DFT results

GGA-PBEsol gives Al5As5GaSb [P3m1] (-4.5% biaxial strain in the (0001) plane, other dimensions held) a lowest ω_opt(Γ) (< 0 if imaginary) of 31.02 cm^-1.
HSE06 gives AlB2-type CaSi2 [P6/mmm] (at 5 GPa) an electronic DOS in a window of about ±0.2 eV centered on the Fermi energy of 0.438 states/eV per atom and a mean Fermi velocity ⟨vF⟩ of 6.549 10⁵ m/s.
LDA gives CdO4Sc2 [R3m] a calculated Eg (direct) of 2.203 eV.
HSE06 gives Heusler HfPd2Sn an electronic DOS in a window of about ±0.2 eV centered on the Fermi energy of 0.303 states/eV per atom and a mean Fermi velocity ⟨vF⟩ of 6.327 10⁵ m/s.
GGA-PBEsol gives ordered Cd0.4Zn0.6Te [I-4m2] (remark: doubtful) a static dielectric constant κ of 11.8.
rSCAN gives YAu3P [P4mm] a V/N of 19.6 Å³/atom.
HSE06 gives O12Ta2Y5 [C2/m] an E_form of -3.48 eV atom⁻¹.
AM05 predicts that CNi2 [Pnnm] has a calculated bandgap energy of 0.00 eV.
GGA-PBEsol gives WC-type MoP (+3% biaxial strain in the (11-20) plane) a V/N of 14.7 Å³/atom. Experimentally, unstrained MoP (P-6m2) has a volume of 14.35 Å³/atom (diffraction).
r²SCAN gives Al7CuLa2 [P4mm] (remark: doubtful: the average over energy may be far from the value at the Fermi level itself, and can even change the other way) an electronic DOS in a window of about ±0.2 eV centered on the Fermi energy of 0.361 states/eV per atom.
LDA predicts that B1 PbSe (remark: doubtful: the gap is so narrow that the bands may be crossed or inverted) has a calculated Eg (direct) of 0.041 eV. Experimentally, PbSe (Fm-3m) has a smallest direct gap of 0.29 eV (rocksalt, 300 K, direct).
PET-OMat-S (machine-learned potential) gives AuPdSb [P2_13] (remark: without LO-TO splitting) a highest phonon wavenumber at q = 0 (without LO–TO splitting) of 173 cm^-1.
HSE06 gives MoNb4Ta [Cmmm] a calculated bandgap energy of 0.00 eV.
HSE06 predicts that HfSiC2 [P63mc] (at 2.5 GPa) has a calculated Eg (direct) of 1.807 eV.
rVV10 predicts that SnPtS2Te2 [P3m1] (remark: without LO-TO splitting) has a highest phonon wavenumber at q = 0 (without LO–TO splitting) of 256 cm^-1.
MACE-MPA-0 (machine-learned potential) predicts that AgAsHgO4 [I-4] (remark: without LO-TO splitting) has a highest phonon wavenumber at q = 0 (without LO–TO splitting) of 734 cm^-1.
vdW-DF-cx gives NSc2 [R-3m] an E_form of -1.41 eV atom⁻¹.
GGA-PBEsol predicts that LaNiPdZn [R3m] (remark: without LO-TO splitting) has a highest phonon wavenumber at q = 0 (without LO–TO splitting) of 228 cm^-1.
MACE-MPA-0 (machine-learned potential) gives Ag2Lu3O4Y [Amm2] a maximum zone-centre vibrational frequency of the computational cell of 543.9 cm^-1 and a formation energy referenced to the I4/mmm phases of Y2AgO2 and Lu2AgO2 of 1.283 meV atom⁻¹.
r2SCAN+D3(BJ) gives S2Se2TaW [P3m1] a lowest ω_opt(Γ) (< 0 if imaginary) of 21.02 cm^-1.
BEEF-vdW predicts that At6F3LaSc2 [Cm] has a direction-averaged hole mass mh (harmonic mean) of 0.500 m_0.
r²SCAN gives GaAlS3 [Cc] (remark: without LO-TO splitting) a highest phonon wavenumber at q = 0 (without LO–TO splitting) of 502 cm^-1.
r2SCAN+D3(BJ) gives Lu2N [R-3m] (on the lattice of Y2N) (remark: without LO-TO splitting) a highest phonon wavenumber at q = 0 (without LO–TO splitting) of 348 cm^-1.
HSE06 predicts that In3BAs3Sb [Pmm2] has an electronic DOS in a window of about ±0.2 eV centered on the Fermi energy of 0.018 states/eV per atom, an isotropic shear modulus μ (Hill approximation) of 28.47 GPa, a modulus of elasticity (Hill average) of 73.82 GPa, a Poisson's ratio (Hill) of 0.296, an empirically estimated Vickers hardness of 4.299 GPa and a longitudinal sound speed in the polycrystalline material of 4.148 km/s.